1. Ti3Nb2N5 [Immm]: PET-MAD-S 1.6 (machine-learned potential) V/N 10.0 A^3/atom
2. MnCoFe2 [C2/m], +1.12% shear strain between [100] and [010]: LDA total magnetic moment per atom 0.00 Bohr magnetons per atom
3. Fe2AsBr [R-3m], on the lattice of Fe2PBr: PBEsol (remark: doubtful) DOS within ~0.2 eV of EF 0.749 states/eV per atom, spin polarization around the Fermi energy -50.89 %
4. SnSi5 [P3m1]: GFN1-xTB (tight binding) min. optical phonon freq. at Γ (imag. as negative) 51.67 1/cm
5. VSeTe, sheet: PBEsol (remark: doubtful) workfunction 5.33 eV
6. BaSrMn2O6 [P-6m2], spins ferromagnetic: PBE highest spin moment of any atom 2.445 μ_B
7. Mn3Ir [P63/mmc], +3.6% shear strain between [1-100] and [0001]: MACE-MPA-0 (machine-learned potential) elastic strain energy 3.891 meV atom⁻¹, shear stress τ 2.908 GPa
8. V10Sn3Si3 [P-62m], -3.6% biaxial strain in the (10-10) plane: PBEsol V/N 14.2 A^3/atom
9. AlB2-type HfB2: rev-vdW-DF2 V/N 9.9 A^3/atom; vs expt.: volume = 9.90 Å³/atom (diffraction)
10. hcp Ru, +1% biaxial strain in the (0001) plane: PET-OMat-S (machine-learned potential) V/N 14.0 A^3/atom; vs expt.: unstrained Ru (P63/mmc): volume = 13.57 Å³/atom (diffraction)
11. NiAs-type PtBi: PBEsol ΔHf -0.26 eV per atom
12. TiSiC2 [P3m1], -1.2% biaxial strain in the (0001) plane: PBE V/N 11.7 A^3/atom
13. Fe3Ge2 [P-6m2]: r2SCAN DOS within ~0.2 eV of EF 0.494 states/eV per atom, spin polarization around the Fermi energy -36.44 %, highest spin moment of any atom 2.733 μ_B
14. wurtzite ZnSe, +0.75% biaxial strain in the (0001) plane: LDA calculated minimum direct band gap 1.113 eV; vs expt.: unstrained ZnSe (wurtzite, P63mc): band gap = 2.8 eV
15. cubic Laves phase ZrMo2, +0.8% biaxial strain in the (001) plane: vdW-DF-cx V/N 18.0 A^3/atom; vs expt.: unstrained ZrMo2 (Fd-3m): volume = 18.15 Å³/atom (diffraction)
16. Cs3CoBr5 [I4/mcm], no spin: rSCAN calculated band gap 0.00 eV
17. SrCaTi2O6 [I-42m], -4.5% biaxial strain in the (001) plane, other dimensions held: PBE hole effective mass (harmonic mean over directions) 0.870 m_e, elastic strain energy 64.63 meV atom⁻¹, average in-plane normal stress (+ tensile, − compressive) -20.92 GPa
18. PdNiAu2Sn4 [P-3m1]: PBEsol ΔHf -0.33 eV per atom
19. ScAl3O6 [R3]: PBEsol V/N 9.2 A^3/atom
20. tetragonal BiOI [P4/nmm]: LDA calculated band gap 1.36 eV; vs expt.: band gap = 1.86 eV
21. GaInBN3 [P3m1]: PBE0 calculated minimum direct band gap 2.531 eV
22. Zr3O [R-3c]: PBE DOS within ~0.2 eV of EF 0.443 states/eV per atom
23. Fe3N4 [Fd-3m]: PBEsol ΔHf 0.00 eV per atom
24. Sr2TiNbO6 [P4/mmm]: PBE DOS within ~0.2 eV of EF 0.192 states/eV per atom
25. ScInN2 [Cm]: HSE06 calculated band gap 2.57 eV
26. MnSn3Te4 [Pm-3m]: PET-OMat-S (machine-learned potential) V/N 31.0 A^3/atom
27. Ga2AlInS6 [Cm]: r2SCAN ΔHf -0.87 eV per atom
28. rocksalt ScN [Fm-3m], on the lattice of HfN: rev-vdW-DF2 DOS within ~0.2 eV of EF 0.022 states/eV per atom, Voigt–Reuss–Hill shear modulus 157.6 GPa, Young's modulus (Voigt–Reuss–Hill average) 372.9 GPa, elastic stiffness c11 391.0 GPa, elastic stiffness c12 98.51 GPa, elastic stiffness c44 165.7 GPa
29. AuAg [R-3m], started as R-3m: PET-OMAD-S (machine-learned potential) ΔHf -0.02 eV per atom; vs expt.: Ag0.5Au0.5 (alloy, Fm-3m): formation enthalpy = -0.95 kcal/mol (solid solution)
30. LaSc [P4/mmm]: optB88-vdW (remark: without LO-TO splitting) highest-frequency Γ mode without LO–TO splitting 149 1/cm
31. Ca3Sr [Pm-3m]: PBEsol ΔHf 0.01 eV per atom
32. C11b MoGe2: CHGNet 0.3.0 (machine-learned potential) (remark: without LO-TO splitting) highest-frequency Γ mode without LO–TO splitting 178 1/cm